First-principles data

With mBJ, we obtain for CdCS3 in R-3c a computed E_g^dir of 2.184 eV. With r²SCAN0, we obtain for PbTiO₃ in P4mm (ε_biax = +2% in the (001) plane) a computed E_g^dir of 4.085 eV. With DFT-HSE06, we obtain for CsK2Sb in Fm-3m (at 6 GPa) a computed E_g^dir of 1.922 eV. As measured, CsK2Sb (cubic, Fm-3m) has a band gap of 1.0 eV (p-type photocathode). With HSE06@PBE, we obtain for zinc-blende GaAs in F-43m (strained +0.75% in shear between [110] and [001]) a computed E_g^dir of 1.096 eV. In experiments on unstrained GaAs (zincblende, F-43m), the band gap is 1.5 eV. With MS2, we obtain for Mg2ZnO3 in I4/mmm a computed E_g^dir of 3.655 eV. With HSE06@PBE, we obtain for CaHgO2 in R-3m a computed E_g^dir of 4.351 eV. With GFN1-xTB (tight binding), we obtain for wurtzite BP in P63mc a computed E_g^dir of 2.622 eV. As measured, BP (F-43m) has a smallest direct gap of 4.25 eV (film, photo- and electroreflectance). With HSE06@PBE, we obtain for zinc-blende BeSe (ε_[111] = -0.75%, uniaxial) a computed E_g^dir of 5.422 eV. As measured, unstrained BeSe (zincblende, F-43m) has a smallest direct gap of 5.5 eV (direct gap at zone centre). Calculations on AlBPSb in P3m1 (with the lattice vectors of GaBPSb) with GW (G0W0 from PBEsol) yield a computed E_g^dir of 1.783 eV. With B3LYP, we obtain for SnSi₅ in I-4m2 (ε_biax = -3% in the (001) plane) a computed E_g^dir of 1.707 eV. With LAK, we obtain for α-quartz SiO2 in P3121 (at 2 GPa) a computed E_g^dir of 7.018 eV. As measured, SiO2 (P42/mnm) at ambient pressure has an optical gap of 8.75 eV (single crystal, 290 K, optical absorption threshold). Calculations on wurtzite ZnO in P6₃mc with PBE0@PBE yield a computed E_g^dir of 3.324 eV. Experiment gives it a band gap of 3.2 eV (300 K). With DFT-PBEsol, we obtain for T2-MgAl₂C₂ a computed E_g^dir of 2.908 eV. With HSE06@PBE, we obtain for alpha-GeTe in R3m (ε_biax = +0.8% in the (0001) plane) a computed E_g^dir of 1.037 eV. Calculations on CaZn₂P₂ in P-3m1 with DFT-PBE yield a computed E_g^dir of 0.995 eV. Calculations on InAlPAs in Pmm2 (-1% biaxial strain in the (001) plane) with DFT-PBEsol yield a computed E_g^dir of 1.022 eV. With GW (G0W0 from PBE), we obtain for cubic CdTe (ε_biax = +1.5% in the (001) plane) a computed E_g^dir of 1.325 eV. In the lab, unstrained CdTe (zincblende, F-43m) shows a band gap of 1.49 eV (298 K, direct). Calculations on ScAl₂N₃ in P3m1 (ε_[0001] = +1%, uniaxial) with PBE0 yield a computed E_g^dir of 5.061 eV. With DFT-PBE, we obtain for cubic BAs (ε_biax = +2.4% in the (111) plane) a computed E_g^dir of 3.002 eV. In the lab, unstrained BAs (zinc blende, F-43m) shows a smallest direct gap of 4.12 eV (300 K, spectroscopic ellipsometry). With HSE06@PBE, we obtain for K2Te in Fm-3m a computed E_g^dir of 2.901 eV. With PBE0@PBE, we obtain for CaCd₂P₂ in P-3m1 (ε_biax = -1.2% in the (0001) plane) a computed E_g^dir of 2.355 eV. Experimentally, unstrained CaCd2P2 (P-3m1) has a band gap of 1.58 eV (powder, photoluminescence). With r²SCAN0, we obtain for SnSi₃ in Fmm2 (ε_biax = +1% in the (001) plane) a computed E_g^dir of 1.440 eV. With GW (G0W0 from PBE), we obtain for KTaO₃ in Pm-3m (at p = 4 GPa) a computed E_g^dir of 4.020 eV. Experimentally, KTaO3 (Pm-3m) at ambient pressure has a smallest direct gap of 4.35 eV (single crystal, spectroscopic ellipsometry). With HSE06@PBE, we obtain for rorisite (CaFCl) in P4/nmm (-3% biaxial strain in the (001) plane) a computed E_g^dir of 7.375 eV. With DFT-PBE, we obtain for antifluorite Rb2S in Fm-3m (+1.5% uniaxial strain along [001]) a computed E_g^dir of 2.353 eV. Calculations on LiI in Pm-3m with DFT-HSE06 yield a computed E_g^dir of 2.564 eV. In experiments on LiI (Fm-3m), the band gap is 5.9 eV. With DFT-PBEsol, we obtain for zinc-blende AlP (ε_biax = -1.5% in the (001) plane) a computed E_g^dir of 3.200 eV. As measured, unstrained AlP (F-43m) has a smallest direct gap of 3.6 eV (298 K, at zone centre). Calculations on rock-salt BaS (ε_biax = -0.5% in the (001) plane) with DFT-HSE06 yield a computed E_g^dir of 3.207 eV. In experiments on unstrained BaS (NaCl type, Fm-3m), the smallest direct gap is 3.94 eV (single crystal, 2 K, direct gap at X point). With B3PW91, we obtain for BN in F-43m (at 4 GPa) a computed E_g^dir of 10.90 eV. As measured, BN (hexagonal (layered), P63/mmc) has a smallest direct gap of 6.42 eV (film, 300 K, photocurrent excitation spectroscopy). Calculations on SrHgO₂ in R-3m (ε_biax = +1.5% in the (0001) plane) with DFT-r2SCAN yield a computed E_g^dir of 3.305 eV. With GLLB-SC, we obtain for wurtzite SiC (ε_biax = -1.5% in the (0001) plane) a computed E_g^dir of 5.630 eV. In the lab, unstrained SiC (cubic, F-43m) shows a smallest direct gap of 6.0 eV (300 K). With HSE06@PBE, we obtain for antifluorite Rb₂Se (+1.5% (001) biaxial strain, out-of-plane dimension fixed) a computed E_g^dir of 2.849 eV.